Calculations on tetragonal SrMgPd2Zn (space group I-4m2) with DFT (r2SCAN) yield a theoretical E_gap of 0.00 eV. With hybrid DFT (HSE06), we obtain for monoclinic Mg3PBr3 (space group Pm) a theoretical E_gap of 2.88 eV. Calculations on MgCu2GeTe4 (space group I-42m) (+4.5% biaxial strain in the (001) plane) with hybrid DFT (HSE06) yield a theoretical E_gap of 0.75 eV. With DFT (r2SCAN), we obtain for trigonal Ga3Al3P2Bi4 (space group P3m1) a theoretical E_gap of 0.00 eV. With vdW-DF2, we obtain for BaMg5P4 (space group P-3m1) (+1.5% uniaxial strain along [1-100]) a theoretical E_gap of 1.12 eV. With DFT (r2SCAN), we obtain for orthorhombic Al6PAs5 (space group C222) (+0.75% biaxial strain parallel to (001)) a theoretical E_gap of 1.71 eV. Calculations on trigonal BaZrAs2O8 (space group P-3m1) with PBEsol0 yield a theoretical E_gap of 6.38 eV. With DSH, we obtain for trigonal InAlPAs (space group P3m1) a theoretical E_gap of 2.12 eV. Calculations on tetragonal CuTaAl6 (space group P4/mmm) with PBEsol+SOC yield a theoretical E_gap of 0.00 eV. With evGW@r2SCAN, we obtain for rhombohedral KIrS2 (space group R3m) (uniaxial strain ∥ [0001]: +3%, transverse dimensions constant) a theoretical E_gap of 2.26 eV. Calculations on cubic Sr6SnS8 (space group Fm-3m) (constrained to the Ca6SnS8 lattice) with TM yield a theoretical E_gap of 1.13 eV. With DFT (r2SCAN), we obtain for Cd2HgZnS4 (space group P3m1) a theoretical E_gap of 1.05 eV. Calculations on NaAlAsH (space group P63mc) (+2% uniaxial strain along [11-20], other dimensions held) with GW (G0W0 from r2SCAN) yield a theoretical E_gap of 3.04 eV. With hybrid DFT (HSE06), we obtain for cubic Rh3Ru (space group Pm-3m) a theoretical E_gap of 0.00 eV. With hybrid DFT (HSE06), we obtain for orthorhombic YLuCo4Ge4 (space group Cmmm) a theoretical E_gap of 0.00 eV. Experiment gives ZnSiAs2 (chalcopyrite, I-42d) at ambient pressure a band gap of 1.74 eV (298 K, pseudodirect). Calculations on chalcopyrite ZnSiAs2 (space group I-42d) (at 3 GPa) with TASK yield a theoretical E_gap of 1.84 eV. With hybrid DFT (HSE06), we obtain for trigonal In4Bi (space group P-3m1) (uniaxial strain ∥ [1-100]: +1.6%, transverse dimensions constant) a theoretical E_gap of 0.00 eV. Calculations on tetragonal InGa2P2As (space group I-4m2) (pressure: 1.5 GPa) with DFT (PBEsol) yield a theoretical E_gap of 0.81 eV. With PBEsol+SOC, we obtain for Ba2CaAl (space group P4/mmm) (on the lattice of Sr2CaAl) a theoretical E_gap of 0.00 eV. Calculations on orthorhombic SrMgAgSn2 (space group F222) with hybrid DFT (HSE06) yield a theoretical E_gap of 0.00 eV. Calculations on cubic Rh2CuGa (space group Fm-3m) with rev-vdW-DF2 yield a theoretical E_gap of 0.00 eV. Calculations on triclinic Al2SeSBr2 (space group P-1) with r2SCAN+D4 yield a theoretical E_gap of 3.70 eV. Calculations on orthorhombic Pt5Tl (space group Cmmm) with WC yield a theoretical E_gap of 0.00 eV. With hybrid DFT (HSE06), we obtain for orthorhombic InAl2Bi3 (space group Imm2) (constrained to the InAl2Sb3 lattice) a theoretical E_gap of 0.27 eV. In the lab, unstrained NiB (Cmcm) shows a band gap of 0 eV (metallic, no gap). With hybrid DFT (HSE06), we obtain for orthorhombic NiB (nickel monoboride) (space group Cmcm) (shear strain of +4.5% between the [100] and [010] directions) a theoretical E_gap of 0.00 eV. With LAK, we obtain for cubic WRu2Zn (space group Fm-3m) (pressure: 10 GPa) a theoretical E_gap of 0.00 eV. With LAK, we obtain for monoclinic GaAlB2N4 (space group Cm) (-1.6% biaxial strain parallel to (100)) a theoretical E_gap of 4.81 eV. As measured, unstrained CuGeO3 (orthorhombic chain germanate, Pmma) has a band gap of 3.5 eV (optical absorption). With TASK, we obtain for orthorhombic copper germanate (uniaxial strain ∥ [010]: -1.5%, transverse dimensions constant) (remark: not the ground state) a theoretical E_gap of 0.90 eV. With GW (G0W0 from HSE06), we obtain for rhombohedral Mg4SSe3 (space group R3m) a theoretical E_gap of 4.57 eV. Calculations on monoclinic Ba2CaMgZn2Se6 (space group C2/m) with hybrid DFT (HSE06) yield a theoretical E_gap of 2.81 eV. With r2SCAN-L, we obtain for tetragonal Au2Cu2SnSb (space group I4mm) a theoretical E_gap of 0.00 eV. With DFT (LDA), we obtain for tetragonal Ga2AlP2N (space group I-4m2) a theoretical E_gap of 0.67 eV.